Within HSE06, TaCo₈ (No. 139) is found to have a net moment of 1.5 μB per atom.
Within PBEsol+DMFT, Al_Mn in PbMn₂O₆ (No. 162) (1/6 substitution) (remark: not the ground state) is found to have a largest lasting moment of a d shell in the paramagnet of 2.721 μB and a largest instantaneous moment of a d shell of 2.984 μB.
Within PBEsol+D3, a 2D sheet of CdAt₂ (No. 166) (2L) is found to have a mean electron mass of 0.15 electron masses.
Within PBEsol, TiTa₄Nb₅ (No. 123) is found to have a lowest optical phonon at the zone centre (negative if imaginary) of 30.38 cm⁻¹.
Sr₂Ca (No. 139) was studied in AM05, where its computed band gap equals 0.0 eV.
SnGePb₃Si₃ (No. 8) was studied in r2SCAN, where its density of states within about 0.4 eV of the Fermi level equals 0.125 states/eV per atom.
Within HSE12s, the (010) surface of MgZn₂Te₃ (No. 9) (6.6 Å thick) is found to have a computed smallest direct gap of 2.906 eV.
The (110) surface of LaAuCuGa2 (P4/nmm) (8.7 Å film) was studied in r2SCAN, where its mean distance to the nearest neighbour equals 2.627 Å, its distance between the film's outermost nuclei equals 6.733 Å and its shortest distance between two atoms equals 2.369 Å.
Zn_Au in KAuSe (No. 63) (1/8 substitution) was studied in HSE06 (remark: doubtful: a missing or small moment may come from starting with too little spin, or none), where its computed widest gap near the Fermi level equals 2.139 eV and its computed gap between filled and empty levels equals 0.000 eV.
A 2D sheet of germanium selenide was studied in HISS (remark: doubtful), where its electron affinity equals 3.1 eV.
Within MS-PBEl, the (11-20) surface of Hf₂N₂Se (No. 194) (7.2 Å thick) is found to have an ionization potential of 6.0 eV.
Within r2SCAN, the (10-10) surface of Au₇Cu₂ (No. 189) (13.3 Å thick) is found to have a surface energy of 1.1 J/m².
LaPt₃Sb (No. 107) was studied in PBEsol, where its density of states within about 0.2 eV of the Fermi level equals 0.505 states/eV per atom, its shear modulus (Hill average) equals 44.43 GPa, its Young's modulus (Hill average) equals 120.7 GPa, its elastic constant C11 equals 176.2 GPa, its elastic constant C12 equals 115.7 GPa and its elastic constant C13 equals 119.1 GPa.
Within PBEsol, Ba₂UCu₂Se₅ (No. 12) is found to have a largest spin moment on one atom of 1.893 μB.
Within HSE06, Vac_Bi⁰ (site 1 of 3) in Y₄SbBi₃ (No. 13) (supercell of 32 atoms) (remark: doubtful: the average over energy may be far from the value at the Fermi level itself, and can even change the other way) is found to have a density of states within about 0.4 eV of the Fermi level of 0.174 states/eV per atom.
Vac_Nb⁰ in Hf₂Nb₂CN₃ (No. 123) (supercell of 32 atoms) was studied in r2SCAN+rVV10+SOC, where its density of states within about 0.4 eV of the Fermi level equals 0.324 states/eV per atom.
Vac_Se⁰ (site 1 of 4) in ordered ZnS₀.₅Se₀.₅ (No. 8) (32-atom cell, chemical potentials of the pure elements) was studied in HSE06, where its defect formation energy equals 3.6 eV.
Within HSE06+D3(BJ), N_S (next to 2 Mo and 1 Nb) in NbMo₃S₃Se₅ (No. 8) (1/6 substitution) is found to have a substitution energy of 2.2 eV.
The (010) surface of K2PdF3Br (Amm2) (14.8 Å film) was studied in HSE06, where its surface energy equals 0.4 J/m².
Ca3Al2Si2 (Immm) was studied in HSE12, where its computed band gap equals 0.0 eV.
The (311) surface of Pt3Al (Pm-3m) (4.7 Å film) was studied in PBEsol, where its computed band gap equals 0.0 eV.
Within LDA, Sc₃Bi₂Se (No. 12) is found to have a density of states within about 0.4 eV of the Fermi level of 0.465 states/eV per atom.
Within PBEsol, YGa (Cmcm) is found to have a density of states within about 0.4 eV of the Fermi level of 0.827 states/eV per atom.
Experiment gives EuAgSeF (P4/nmm) a volume of 19.89 Å³/atom (293 K, diffraction). Within SevenNet-l3i5 (machine-learned potential), EuAgSeF (No. 129) is found to have a volume of 20 Å³ per atom.
Within LDA, S_Te in SbTeBr (No. 156) (1/9 substitution) is found to have a computed widest gap near the Fermi level of 0.673 eV and a computed gap between filled and empty levels of 0.673 eV.
Within HSE06, Pd₂Cu₃ (No. 12) is found to have a density of states within about 0.4 eV of the Fermi level of 0.217 states/eV per atom.
AgGaSO (No. 24) was studied in HSE06, where its density equals 5.349 g/cm³, its mean distance to the nearest neighbour equals 2.119 Å, its lattice constant a equals 5.216 Å, its lattice constant b equals 5.896 Å, its lattice constant c equals 9.111 Å and its mean distance from S to its 4 nearest neighbours equals 2.400 Å.
Within PBEsol, the (110) surface of Sc3Ru2Ni (P4/mmm) (9.0 Å film) is found to have a work function of 4.1 eV.
Within PBEsol, Hf₂PtSi₂ (No. 127) is found to have a density of states within about 0.4 eV of the Fermi level of 0.383 states/eV per atom.
Within LDA, a sheet of Zr3TiSe2Te6 (P2/m) (1 layer) is found to have a density of states within about 0.2 eV of the Fermi level of 0.328 states/eV per atom.
SnPb₅SeTe₃S₂ (No. 6) was studied in HSE06, where its density equals 7.202 g/cm³, its mean distance to the nearest neighbour equals 2.888 Å, its lattice constant a equals 7.745 Å, its lattice constant b equals 4.411 Å, its lattice constant c equals 11.34 Å and its β of the conventional cell equals 90.56 °.
Vac_Ir⁰ in CuIrCl₆ (No. 12) (32-atom cell, chemical potentials of the pure elements) was studied in PBEsol (remark: doubtful: it includes the strain energy of another functional's geometry), where its defect formation energy equals 3.6 eV.